{"formula": "SnHfCa2O6", "sg": "I4/m", "xc": "GGA-PBEsol", "lattice constant a [Å]": 5.587, "lattice constant c [Å]": 8.107, "density [g/cm³]": 6.212, "mean distance to the nearest neighbour [Å]": 2.126, "mean distance from Ca to its 8 nearest neighbours [Å]": 2.628}
{"formula": "Tl6Sb5Bi", "sg": "P-4m2", "case": "point defect Pb(Tl) (site 2 of 3), 1 in every 12 substituted", "xc": "GGA-PBE", "lattice constant a [Å]": 4.844, "lattice constant c [Å]": 20.58, "mean distance from the doped site to its 4 nearest neighbours [Å]": 3.000, "change in volume per atom [%]": 1.022}
{"formula": "Ni3Sn4", "sg": "C2/m", "experiment": "a = 12.214, b = 4.06, c = 5.219 Å (diffraction, on the paper's own axes), density = 8.65 g/cm³ (298 K)", "xc": "r²SCAN", "lattice constant a [Å]": 12.18, "lattice constant b [Å]": 4.064, "lattice constant c [Å]": 5.204, "density [g/cm³]": 8.690, "mean distance to the nearest neighbour [Å]": 2.586, "β of the conventional cell [°]": 105.1}
{"formula": "In2GaAs3", "sg": "Imm2", "xc": "GGA-PBE", "lattice constant a [Å]": 4.269, "lattice constant b [Å]": 12.81, "lattice constant c [Å]": 6.050, "density [g/cm³]": 5.261, "mean distance to the nearest neighbour [Å]": 2.556, "shortest distance between two atoms [Å]": 2.492}
{"formula": "TiSn3Se8", "sg": "C2/m", "case": "Sb substituting for Se (site 3 of 4), 12.5% Sb", "xc": "PBE+D3(BJ)", "lattice constant a [Å]": 23.36, "lattice constant b [Å]": 3.786, "lattice constant c [Å]": 7.170, "mean distance from the doped site to its 3 nearest neighbours [Å]": 2.795, "change in volume per atom [%]": 3.691}
{"formula": "ZrHfSe3Te", "sg": "P3m1", "case": "point defect Bi(Te), 1 in every 4 substituted", "xc": "r²SCAN+D3(BJ)", "lattice constant a [Å]": 3.788, "lattice constant c [Å]": 12.81, "mean distance from the doped site to its 3 nearest neighbours [Å]": 3.045, "change in volume per atom [%]": -0.383}
{"formula": "TiTaSi2", "sg": "Cmmm", "xc": "GGA-PBE", "lattice constant a [Å]": 3.571, "lattice constant b [Å]": 4.560, "lattice constant c [Å]": 7.539, "density [g/cm³]": 7.709, "mean distance to the nearest neighbour [Å]": 2.579, "shortest distance between two atoms [Å]": 2.561}
{"formula": "AlGa3N2P2", "sg": "P3m1", "xc": "GGA-PBEsol", "lattice constant a [Å]": 3.502, "lattice constant c [Å]": 11.65}
{"formula": "Y2GeSiO7", "sg": "Cm", "xc": "GGA-PBEsol", "lattice constant a [Å]": 6.918, "lattice constant b [Å]": 9.044, "lattice constant c [Å]": 4.845}
{"formula": "zinc-blende BP", "sg": "F-43m", "case": "point defect Ga(B), 1 in every 27 substituted", "xc": "GGA-PBE", "lattice constant a [Å]": 4.586, "mean distance from the doped site to its 4 nearest neighbours [Å]": 2.201, "change in volume per atom [%]": 2.474}
{"formula": "AlGaAs2", "sg": "Cm", "xc": "DFT-LDA", "lattice constant a [Å]": 6.881, "lattice constant b [Å]": 11.91, "lattice constant c [Å]": 6.542, "density [g/cm³]": 4.580, "mean distance to the nearest neighbour [Å]": 2.436, "β of the conventional cell [°]": 90.00}
{"formula": "C", "case": "point defect O(C) in a sheet, 1 in every 32 substituted", "xc": "GGA-PBE", "lattice constant a [Å]": 2.467, "height between the outermost atoms [Å]": 0.000, "mean distance from the doped site to its 3 nearest neighbours [Å]": 1.488, "change in area per atom [%]": 0.000}